Ag₃Au₂ in C2/m, #12, (0 0 1) surface, 9.1 Å thick / PBEsol / electron work function 4.45 eV
CaNi₂O₅ in Pmmn, #59 / r2SCAN / volume per atom 12.8 A^3/atom
MgYbGa4 in P-6m2, (11-20) surface, 4.4 Å film / HSE12s (remark: doubtful: it includes the strain energy of another functional's geometry) / surface energy γ 0.86 J/m2
Fe₄NiPd₃ in C2/m, #12 / SevenNet-0 (machine-learned potential) / Voigt–Reuss–Hill shear modulus 24.97 GPa / E_VRH 68.13 GPa / VRH Poisson's ratio 0.364 / vL (polycrystal) 3.476 km s⁻¹ / polycrystalline transverse sound velocity 1.606 km s⁻¹ / Debye temperature from elastic wave velocities 229.7 K
GeBiSbTe4 in Pm, sheet, 2 layers / MS1 (remark: doubtful) / electron work function 5.21 eV
In8TeS2Se5 in P3m1, P substituting for S (site 1 of 2), 1 in 6 / HSE06+D3(BJ) / computed largest spacing between adjacent energy levels near the Fermi level 0.573 eV / computed highest occupied to lowest unoccupied eigenvalue gap 0.139 eV
NbPd₄Pt in Cmmm, #65 / PBEsol / Debye temperature from elastic wave velocities 352.2 K
AsNaRb₂ in P6₃/mmc, #194, (101̄0) surface, 9.3 Å thick / r2SCAN+D4 / electron affinity (EA) 2.07 eV
CaCoIrSi₂ in I4̄m2, #119, neutral O at an interstitial site (Oᵢ), supercell size: 25 atoms / HSE06 / N(E) within ~0.4 eV of EF 0.250 states/eV per atom
ordered In₀.₆Al₀.₄As₀.₂Sb₀.₈ in C2, #5, (1 0 0) surface, 19.8 Å thick / HSE06 / electron affinity (EA) 3.75 eV
La₅NS₄ in I4/mmm, #139, (1 1 0) surface, 8.6 Å thick / r2SCAN+SOC / N(E) within ~0.2 eV of EF 0.349 states/eV per atom
Al₄Ca₂InPt₃ in P4̄m2, #115, neutral interstitial In (Inᵢ), supercell size: 30 atoms / optB88-vdW / N(E) within ~0.4 eV of EF 0.435 states/eV per atom
BaNiO₆SbSr in F4̄3m, #216 / LDA / enthalpy of formation -2.21 eV atom⁻¹
Co₃Si in Fm3̄m, #225, Ge replacing Si (Ge_{Si}), 1/8 substitution / PBEsol / N(E) within ~0.4 eV of EF 1.277 states/eV per atom / spin polarization near EF -65.19 % / total magnetic moment per cell 29.5 Bohr magnetons / maximum atom-resolved spin moment 1.442 Bohr magnetons
AsBaPd in P6̄m2, #187, (112̄0) surface, 10.8 Å thick / HISS / electron work function 3.44 eV
Ag₂GeK₂S₄ in Fddd, #70 / PBEsol / volume per atom 24.0 A^3/atom [experiment: Ag2GeK2S4 (C2/c): volume 24.66 Å³/atom (diffraction)]